DFT results

* CuGa₃P₂Te₂ [P4̄m2, #115]: PET-OMat-S+D3(BJ) (machine-learned potential) isotropic shear modulus μ (Hill approximation) 33.10 GPa, E_VRH 85.20 GPa, C11 113.4 GPa, C12 34.64 GPa, C13 51.86 GPa, C33 96.23 GPa
* Hg2GeTe4 [I-4]: MACE-MPA-0+D3(BJ) (machine-learned potential) isotropic shear modulus μ (Hill approximation) 13.04 GPa, E_VRH 33.87 GPa, C11 39.79 GPa, C12 26.25 GPa, C13 22.21 GPa, C33 34.07 GPa
* Cu3In2ScO6 [C2/m]: DFT (PBEsol) isotropic shear modulus μ (Hill approximation) 37.73 GPa, E_VRH 103.7 GPa, Poisson's ratio (Hill) 0.374, polycrystalline longitudinal sound velocity 5.673 km/s, speed of sound (shear waves, polycrystal) 2.544 km/s
* AlPSSe₃ [P1, #1]: DFT (r2SCAN) isotropic shear modulus μ (Hill approximation) 15.78 GPa, E_VRH 38.70 GPa, Poisson's ratio (Hill) 0.226, polycrystalline longitudinal sound velocity 3.562 km/s, speed of sound (shear waves, polycrystal) 2.119 km/s
* PbZnSn₂Se₄ [Pmmm, #47]: MACE-MPA-0 (machine-learned potential) isotropic shear modulus μ (Hill approximation) 14.02 GPa, E_VRH 38.50 GPa, Poisson's ratio (Hill) 0.373, polycrystalline longitudinal sound velocity 3.245 km/s, speed of sound (shear waves, polycrystal) 1.461 km/s, Debye characteristic temperature from elastic data 165.4 K
* SrH₄O₂BrCl [Cm, #8]: DFT (PBEsol) isotropic shear modulus μ (Hill approximation) 4.39 GPa, E_VRH 11.85 GPa, frequency of the highest optical mode at Γ in the computed cell 3430 cm⁻¹, Poisson's ratio (Hill) 0.350
* NaYIn₂Cl₆ [R3, #146]: DFT (PBEsol) isotropic shear modulus μ (Hill approximation) 5.77 GPa, E_VRH 15.56 GPa, C11 29.96 GPa, C12 20.72 GPa, C13 12.36 GPa
* HgZnS2 [P3m1]: DFT (PBEsol) isotropic shear modulus μ (Hill approximation) 22.02 GPa, E_VRH 59.47 GPa, C11 90.19 GPa, C12 49.82 GPa, C13 48.59 GPa
* Na3CdF6 [R3]: SevenNet-l3i5 (machine-learned potential) isotropic shear modulus μ (Hill approximation) 14.25 GPa, E_VRH 38.01 GPa, C11 61.47 GPa, C12 34.30 GPa, C13 29.13 GPa, C33 43.53 GPa
* Cu₄Al₃ [Immm, #71]: PET-OMat-S (machine-learned potential) isotropic shear modulus μ (Hill approximation) 45.12 GPa, E_VRH 120.0 GPa, Poisson's ratio (Hill) 0.330, polycrystalline longitudinal sound velocity 5.423 km/s, speed of sound (shear waves, polycrystal) 2.735 km/s, Debye characteristic temperature from elastic data 386.5 K
* BaSr₂In [I4/mmm, #139]: PET-OMat-S (machine-learned potential) isotropic shear modulus μ (Hill approximation) 7.65 GPa, E_VRH 19.19 GPa, C11 29.52 GPa, C12 5.34 GPa, C13 8.62 GPa, C33 15.81 GPa
* Ca₂MgSbAs [Cmc2₁, #36]: PET-OMat-S (machine-learned potential) isotropic shear modulus μ (Hill approximation) 22.92 GPa, E_VRH 57.38 GPa, Poisson's ratio (Hill) 0.252, polycrystalline longitudinal sound velocity 4.360 km/s, speed of sound (shear waves, polycrystal) 2.512 km/s, Debye characteristic temperature from elastic data 275.0 K
* NaCl-type barium monoxide: DFT (PBEsol) isotropic shear modulus μ (Hill approximation) 37.65 GPa, E_VRH 97.32 GPa, C11 136.2 GPa, C12 49.22 GPa, C44 34.20 GPa [observed: shear modulus = 35.37 GPa (rock salt, 298 K, adiabatic, Hill average of single-crystal constants, ultrasonic pulse), C11 = 126.1 GPa (experimental value quoted from Madelung's handbook), C12 = 48.1 GPa (single crystal, 293 K, ultrasonic), C44 = 34 GPa (NaCl structure)]
* KNbF₆ (potassium hexafluoroniobate) [Fm3̄m, #225]: DFT (PBEsol) isotropic shear modulus μ (Hill approximation) 5.78 GPa, E_VRH 15.55 GPa, C11 43.76 GPa, C12 3.20 GPa, C44 1.58 GPa
* Ba₂ZnAsP [Ima2, #46]: PET-MAD-S 1.6+D3(BJ) (machine-learned potential) isotropic shear modulus μ (Hill approximation) 14.94 GPa, E_VRH 40.43 GPa, frequency of the highest optical mode at Γ in the computed cell 259.9 cm⁻¹, ΔE_mix vs. Ibam Ba₂ZnAs₂ and Ibam Ba₂ZnP₂ 2.500 meV per atom, Poisson's ratio (Hill) 0.353, polycrystalline longitudinal sound velocity 3.576 km/s
* Pb₄CdTeSe₄ [I4/m, #87]: PET-MAD-S 1.6 (machine-learned potential) isotropic shear modulus μ (Hill approximation) 18.92 GPa, E_VRH 49.61 GPa, C11 88.11 GPa, C12 26.25 GPa, C13 15.29 GPa, C33 104.3 GPa
* Pd₃Pt₅Ag [Imm2, #44]: SevenNet-l3i5 (machine-learned potential) isotropic shear modulus μ (Hill approximation) 49.63 GPa, E_VRH 137.3 GPa, frequency of the highest optical mode at Γ in the computed cell 167.2 cm⁻¹, ΔE_mix vs. I4/mmm Pt₈Ag and I4/mmm Pd₈Ag -23.75 meV per atom, Poisson's ratio (Hill) 0.383, polycrystalline longitudinal sound velocity 4.005 km/s
* BeGa₂SiN₄ [I4̄2m, #121]: SevenNet-0 (machine-learned potential) isotropic shear modulus μ (Hill approximation) 110.1 GPa, E_VRH 279.0 GPa, C11 276.9 GPa, C12 152.8 GPa, C13 158.7 GPa, C33 304.2 GPa
* Bi₄AsPSe₃S [Cm, #8]: DFT (PBEsol) isotropic shear modulus μ (Hill approximation) 21.87 GPa, E_VRH 55.35 GPa, frequency of the highest optical mode at Γ in the computed cell 339.5 cm⁻¹, ΔE_mix vs. Cm Bi₄As₂Se₃S and Cm Bi₄P₂Se₃S 3.816 meV per atom, Poisson's ratio (Hill) 0.266, polycrystalline longitudinal sound velocity 2.971 km/s
* SrPbBr₄ [P4/mmm, #123]: DFT (PBEsol) isotropic shear modulus μ (Hill approximation) 10.71 GPa, E_VRH 29.09 GPa, C11 48.32 GPa, C12 35.65 GPa, C13 18.84 GPa, C33 65.42 GPa
* Ca₂Ag [I4/mcm, #140]: PET-OMat-S (machine-learned potential) isotropic shear modulus μ (Hill approximation) 13.15 GPa, E_VRH 34.23 GPa, C11 45.24 GPa, C12 20.69 GPa, C13 19.34 GPa, C33 49.69 GPa
* CdZn₃Te₃Se [Pmm2, #25]: MACE-MPA-0 (machine-learned potential) isotropic shear modulus μ (Hill approximation) 18.57 GPa, E_VRH 48.70 GPa, frequency of the highest optical mode at Γ in the computed cell 183.5 cm⁻¹, ΔE_mix vs. Pmm2 CdZn₃Se₄ and Pmm2 CdZn₃Te₄ 22.73 meV per atom, Poisson's ratio (Hill) 0.311, polycrystalline longitudinal sound velocity 3.558 km/s
* HIrS₂ [P3m1, #156]: PET-OMat-S (machine-learned potential) isotropic shear modulus μ (Hill approximation) 17.58 GPa, E_VRH 45.50 GPa, C11 168.9 GPa, C12 44.09 GPa, C13 5.67 GPa, C33 23.83 GPa
* ZrHf₃Al₂C₂ [P3m1, #156]: PET-OMAD-S (machine-learned potential) isotropic shear modulus μ (Hill approximation) 88.38 GPa, E_VRH 214.4 GPa, C11 246.1 GPa, C12 69.06 GPa, C13 65.92 GPa, C33 228.1 GPa